DFT results

| formula | space group | case | method | remark | result | measured |
|---|---|---|---|---|---|---|
| Sn5Se7 | C2/m | - | GGA-PBEsol | - | a-axis lattice constant 13.08 Å; lattice constant b 4.014 Å; c lattice constant 12.28 Å; density 6.096 g/cm3; avg. NN distance rNN 2.756 Å; angle between the a and c axes of the conventional cell 104.4 deg | - |
| AlAu3O6 | C2/m | -1% uniaxial strain along [010] | DD-r2SCANH | - | computed lowest direct band-gap energy E_dir 2.695 eV | - |
| In2B2PSb3 | P-4m2 | - | GGA-PBEsol | - | stiffness matrix element C33 115.8 GPa; stiffness matrix element C44 35.02 GPa; ν_VRH 0.314; Vickers hardness predicted by an empirical model 4.591 GPa; polycrystalline P-wave velocity 4.414 km s⁻¹; polycrystalline shear wave velocity 2.299 km s⁻¹ | - |
| Nb3NiO8 | Cm | - | OFR2 | - | density of states within about 0.4 eV of the Fermi energy 0.291 states/eV per atom; near-EF spin polarization -31.67 %; maximum local spin moment 1.586 μ_B | - |
| Ga2TeS | P4/mmm | - | r²SCAN | - | density 5.710 g/cm3; avg. NN distance rNN 2.789 Å; a-axis lattice constant 3.944 Å; c lattice constant 5.591 Å; mean Ga-site bond distance (CN = 6) 2.791 Å | - |
| BaAuZn2Ga | I4mm | - | DFT-LDA | - | density of states within about 0.2 eV of the Fermi energy 0.556 states/eV per atom | - |
| LaPd2SbAs | P4/nmm | - | r²SCAN | - | density of states within about 0.2 eV of the Fermi energy 0.319 states/eV per atom | - |
| yttrium orthotantalate (YTaO4) | P-4m2 | - | GLLB-SC | doubtful | conduction-band effective mass 1.07 mₑ | - |
| HfZrS3Te | P3m1 | - | r²SCAN | - | density of states within about 0.2 eV of the Fermi energy 0.188 states/eV per atom | - |
| SeOH2 | Pca21 | - | rev-vdW-DF2 | - | computed lowest direct band-gap energy E_dir 2.074 eV | - |
| iron trigallide (FeGa3) | P42/mnm | applied [100]–[001] shear of +4.5% | r²SCAN | - | conduction-band effective mass 0.97 mₑ | - |
| MgHgCdTe3 | P3m1 | - | PET-OMAD-S (machine-learned potential) | - | atomic volume 34.1 Å3/atom | - |
| TiNBr | R-3m | on the lattice of ZrNBr | r2SCAN+D3(BJ) | doubtful: the result may have an error that comes from the set-up or the analysis | stiffness matrix element C13 -5.79 GPa | - |
| Sc2STe2 | R-3m | - | r2SCAN+rVV10 | - | atomic volume 26.2 Å3/atom | - |
| Y6C2N | C2/m | +3% biaxial strain in the (010) plane | N12 | - | density of states within about 0.2 eV of the Fermi energy 0.871 states/eV per atom | - |
| Pt4In3Sn | I4/mmm | - | HSE | - | E_form -0.51 eV/atom | - |
| zincblende beryllium selenide | - | (111) biaxial strain, ε = -3% | GLLB-SC | - | computed Eg 3.78 eV | unstrained BeSe (F-43m): band gap = 4.2 eV |
| CuCNS | P63mc | +3.38% shear strain between [0001] and [11-20] | HSE | - | computed lowest direct band-gap energy E_dir 3.558 eV; hole effective mass mh* harmonically averaged over directions 0.760 mₑ; strain energy per atom 0.590 meV/atom; shearing stress 0.305 GPa | CuCNS (rhombohedral beta-CuCNS, R3m): smallest direct gap = 3.84 eV (film, UV-vis absorption) |
| BaAu2HfS4 | I222 | - | GGA-PBEsol | - | atomic volume 24.8 Å3/atom | - |
| divanadium nitride (V2N) | P42/mnm | - | rev-vdW-DF2 | - | E_form -1.00 eV/atom | V2N (P-31m): formation enthalpy = -264.5 kJ/mol (298 K) |
| RbTiSe2 | C2/c | - | r²SCAN | doubtful | hole effective mass mh* harmonically averaged over directions 3.982 mₑ | - |
| La2CCl2 | P-3m1 | at the lattice parameters of Gd2CCl2 | HISS | - | computed Eg 1.03 eV | - |
| barium tin oxide (BaSnO3) | R-3 | at 5 GPa | HSE | - | computed lowest direct band-gap energy E_dir 5.124 eV | BaSnO3 (Pm-3m) at ambient pressure: smallest direct gap = 3.5 eV (single crystal, onset of direct absorption, approximate, ellipsometry) |
| Cu2SO3 | P21/c | - | r²SCAN | doubtful | hole effective mass mh* harmonically averaged over directions 4.229 mₑ | - |